First-principles data

Formula; Space group; System; Method; Remark; Result; measured
Mg2SrN2; P-3m1, trigonal; -; r2SCAN; -; "unit-cell parameter a 3.610 Å; c-axis lattice parameter 6.348 Å; D_calc 3.806 g/cm³; nearest-neighbor distance averaged over all atoms 2.276 Å"; a = 3.622, c = 6.359 Å
LiGaSeS; I212121; -0.75% biaxial strain in the (001) plane; r2SCAN; -; "unit-cell parameter a 5.614 Å; unit-cell parameter b 5.744 Å; c-axis lattice parameter 10.64 Å; D_calc 3.633 g/cm³; nearest-neighbor distance averaged over all atoms 2.356 Å; longest S–X distance (X = first-shell neighbor) 2.436 Å"; -
PbGe2Te3; Cm; +1% biaxial strain in the (001) plane; r2SCAN; -; "unit-cell parameter a 7.449 Å; unit-cell parameter b 13.13 Å; c-axis lattice parameter 4.529 Å; D_calc 6.449 g/cm³; nearest-neighbor distance averaged over all atoms 2.850 Å; shortest Te nearest-neighbour distance 2.785 Å"; -
Ti; Fm-3m; -; PBEsol; -; "unit-cell parameter a 4.047 Å; D_calc 4.795 g/cm³; nearest-neighbor distance averaged over all atoms 2.862 Å; average nearest-neighbor distance around Ti (CN = 12) 2.862 Å"; "Ti (fcc, Fm-3m): a = 4.116 Å (film, nanostructure, nanocrystalline, ECR plasma sputtered on NaCl, X-ray and electron diffraction); Ti (hcp, P63/mmc): density = 4.507 g/cm³ (293 K)"
Li7TaO6; R3; +1.2% uniaxial strain along [0001]; r2SCAN; -; "unit-cell parameter a 5.498 Å; c-axis lattice parameter 14.75 Å; D_calc 4.200 g/cm³; nearest-neighbor distance averaged over all atoms 1.916 Å; shortest O nearest-neighbour distance 1.856 Å; longest O–X distance (X = first-shell neighbor) 2.074 Å"; -
SnGeSSe; R3m, rhombohedral; -; r2SCAN; -; "unit-cell parameter a 3.981 Å; c-axis lattice parameter 21.55 Å; D_calc 5.093 g/cm³; nearest-neighbor distance averaged over all atoms 2.675 Å; shortest Ge nearest-neighbour distance 2.654 Å; longest Ge–X distance (X = first-shell neighbor) 3.077 Å"; -
Al6CuAg; Fm-3m, cubic; -; r2SCAN; -; "unit-cell parameter a 7.937 Å; D_calc 4.428 g/cm³; nearest-neighbor distance averaged over all atoms 2.806 Å"; -
Cu2Sb-type AlMnGe; -; under an applied pressure of 15 GPa; r2SCAN; -; "unit-cell parameter a 3.717 Å; c-axis lattice parameter 5.812 Å; D_calc 6.391 g/cm³; nearest-neighbor distance averaged over all atoms 2.440 Å; shortest Al nearest-neighbour distance 2.420 Å; longest Al–X distance (X = first-shell neighbor) 2.631 Å"; AlMnGe (tetragonal, P4/nmm) at ambient pressure: a = 3.91, c = 5.943 Å (X-ray diffraction), density = 5.65 g/cm³
LiAlGe; F-43m; -; PBEsol; -; "unit-cell parameter a 5.956 Å; D_calc 3.349 g/cm³; nearest-neighbor distance averaged over all atoms 2.579 Å"; a = 5.98 Å (cubic, X-ray diffraction)
Al3In3NP5; P3m1, trigonal; under uniaxial strain of +0.5% in the [1-100] direction; r2SCAN; -; "unit-cell parameter a 3.928 Å; c-axis lattice parameter 19.25 Å; D_calc 3.850 g/cm³; nearest-neighbor distance averaged over all atoms 2.340 Å; shortest N nearest-neighbour distance 2.169 Å; longest N–X distance (X = first-shell neighbor) 2.342 Å"; -
KHS; Cmcm, orthorhombic; -; HSE06; -; "unit-cell parameter a 4.740 Å; unit-cell parameter b 7.038 Å; c-axis lattice parameter 8.381 Å; D_calc 1.715 g/cm³; nearest-neighbor distance averaged over all atoms 1.956 Å"; KHS (trigonal, R-3m): density = 1.7 g/cm³
HfSe2; R-3m, rhombohedral; -; HSE06+D3; -; "unit-cell parameter a 3.737 Å; c-axis lattice parameter 19.47 Å; D_calc 7.118 g/cm³; nearest-neighbor distance averaged over all atoms 2.660 Å; shortest Se nearest-neighbour distance 2.660 Å; longest Se–X distance (X = first-shell neighbor) 2.660 Å"; HfSe2 (P-3m1): density = 7.46 g/cm³
AlGaN2; Cm, monoclinic; under uniaxial strain of +0.75% in the [100] direction; r2SCAN; -; "unit-cell parameter a 11.63 Å; unit-cell parameter b 3.140 Å; c-axis lattice parameter 5.445 Å; D_calc 4.737 g/cm³; nearest-neighbor distance averaged over all atoms 1.904 Å; shortest N nearest-neighbour distance 1.887 Å"; -
NiPtV; P-6m2, hexagonal; -; r2SCAN; -; "unit-cell parameter a 4.123 Å; c-axis lattice parameter 2.625 Å; D_calc 13.10 g/cm³; nearest-neighbor distance averaged over all atoms 2.462 Å"; -
SnCdSiO5; C2/c, monoclinic; under an applied pressure of 8 GPa; HSE06; -; "unit-cell parameter a 6.542 Å; unit-cell parameter b 8.645 Å; c-axis lattice parameter 7.098 Å; D_calc 6.115 g/cm³; nearest-neighbor distance averaged over all atoms 1.769 Å; shortest Si nearest-neighbour distance 1.623 Å"; -
MgNiO2; I41/amd; -; HSE06; not the ground state; "unit-cell parameter a 4.194 Å; c-axis lattice parameter 8.367 Å; D_calc 5.189 g/cm³; nearest-neighbor distance averaged over all atoms 2.090 Å; shortest Ni nearest-neighbour distance 2.096 Å; longest Ni–X distance (X = first-shell neighbor) 2.097 Å"; -
CrV3Zr4Ge4; C2/m, monoclinic; under an applied pressure of 15 GPa; r2SCAN; -; "unit-cell parameter a 5.127 Å; unit-cell parameter b 14.06 Å; c-axis lattice parameter 5.127 Å; D_calc 7.731 g/cm³; nearest-neighbor distance averaged over all atoms 2.573 Å; shortest Ge nearest-neighbour distance 2.528 Å"; -
Al5As3Sb2; Imm2; +2% biaxial strain in the (001) plane; r2SCAN; -; "unit-cell parameter a 4.240 Å; unit-cell parameter b 21.26 Å; c-axis lattice parameter 5.741 Å; D_calc 3.871 g/cm³; nearest-neighbor distance averaged over all atoms 2.514 Å; shortest Al nearest-neighbour distance 2.480 Å"; -
Zn4HgTe5; R3m, rhombohedral; -; HSE06; -; "unit-cell parameter a 4.402 Å; c-axis lattice parameter 54.04 Å; D_calc 6.042 g/cm³; nearest-neighbor distance averaged over all atoms 2.676 Å; shortest Te nearest-neighbour distance 2.655 Å; longest Te–X distance (X = first-shell neighbor) 2.807 Å"; -
Cd3BeS2Se2; R3m, rhombohedral; -; HSE06; -; "unit-cell parameter a 4.068 Å; c-axis lattice parameter 40.46 Å; D_calc 4.882 g/cm³; nearest-neighbor distance averaged over all atoms 2.417 Å"; -
B3P2Sb; Imm2, orthorhombic; under uniaxial strain of +3.6% in the [100] direction; PBEsol; -; "unit-cell parameter a 3.469 Å; unit-cell parameter b 10.05 Å; c-axis lattice parameter 4.718 Å; D_calc 4.363 g/cm³; nearest-neighbor distance averaged over all atoms 2.000 Å; shortest B nearest-neighbour distance 1.953 Å"; -
delafossite AlCuO2; R-3m, rhombohedral; -; r2SCAN; -; "unit-cell parameter a 2.843 Å; c-axis lattice parameter 16.97 Å; D_calc 5.138 g/cm³; nearest-neighbor distance averaged over all atoms 1.875 Å; shortest Cu nearest-neighbour distance 1.866 Å; longest Cu–X distance (X = first-shell neighbor) 1.866 Å"; a = 2.857, c = 16.939 Å (delafossite), density = 5.104 g/cm³ (rhombohedral, X-ray)
1T-HfS2; -; -; r2SCAN+D3(BJ); -; "unit-cell parameter a 3.620 Å; c-axis lattice parameter 5.864 Å; D_calc 6.054 g/cm³; nearest-neighbor distance averaged over all atoms 2.534 Å; average nearest-neighbor distance around S (CN = 3) 2.534 Å"; a = 3.63, c = 5.86 Å (hexagonal), density = 6.03 g/cm³
Si2CSn; Fmm2, orthorhombic; +2.4% biaxial strain parallel to (001); r2SCAN; -; "unit-cell parameter a 3.765 Å; unit-cell parameter b 9.166 Å; c-axis lattice parameter 8.934 Å; D_calc 4.026 g/cm³; nearest-neighbor distance averaged over all atoms 2.013 Å; shortest Si nearest-neighbour distance 1.934 Å"; -